Crystal  Symmetry  System  Functional  Result  measured
HgZnSSe (11-20) surface  P3m1, trigonal  8.3-Å-thick slab  PBE+D3(BJ)  calculated VBM–CBM gap 1.34 eV  -
AlGaAsSb  P3m1, trigonal  -  PBE  volume per atom 27.0 Å³/atom  -
α-SnO  P4/nmm, tetragonal  atomically thin sheet, 1 layer thick  PBE+D3(BJ)  E_vac − E_CBM 2.36 eV  SnO (P4/nmm): electron affinity = 3.8 eV (printed film about 4 nm thick, UPS)
zinc-blende CdTe  F-43m, cubic  -  Stillinger-Weber (force field)  volume per atom 34.0 Å³/atom  volume = 34.01 Å³/atom (diffraction)